Crystal  Symmetry  Theory  Volume [Å³/atom]  experiment
pyrite-type platinum diantimonide  Pa-3, No. 205  revTPSS  22.5  volume = 22.28 Å³/atom (diffraction)
NbCa5N4F2  Amm2, No. 38  DFT-r2SCAN  16.1  -
La6Al2C  Fm-3m  DFT-r2SCAN  29.5  -
FeV2O4  Fd-3m  r²SCANh  10.7  volume = 10.79 Å³/atom (diffraction)
BiBa2F8  Imm2, No. 44  DFT-r2SCAN  15.3  -
CoEuF6  P-1, No. 2  r²SCAN+U  14.9  -
TlPu3O9  Cmmm  DFT-r2SCAN  17.3  -
TaBa5N4F2  Amm2, No. 38  DFT-r2SCAN  21.8  -
CoZr3P2  P2_1/m, No. 11  DFT-r2SCAN  16.7  -
strontium chromite (SrCrO3)  I4/mcm, No. 140  r²SCAN+U  11.1  -
TiPu3K4S8  R-3m, No. 166  r²SCAN+rVV10  25.3  -
Sc3PN  Cmcm, No. 63  DFT-r2SCAN  15.7  -
O2FeF6  P-1, No. 2  r²SCAN+rVV10  11.8  -
SrLaAl  Cmcm  DFT-r2SCAN  38.5  -
La6IO12  R-3, No. 148  DFT-r2SCAN  16.4  -
PdErSb  F-43m, No. 216  revTPSS  22.6  -
LuNb6Cl18  R-3  r²SCAN+rVV10  24.7  -
Ba8SbP4  F-43m, No. 216  r²SCAN+rVV10  47.6  -
TiNbO4  I-4m2  r²SCAN+U  12.5  -
ZrY6O12  R-3, No. 148  DFT-r2SCAN  13.8  -
Ag3CoF7  P1  r²SCAN+U  13.7  -
Ca3Ge2  P4/mbm, No. 127  DFT-r2SCAN  26.8  -
terbium monobromide (TbBr)  R-3m, No. 166  r²SCAN+rVV10  30.2  -
Pu3CoCs2O12  P-1, No. 2  r²SCAN+U  17.4  -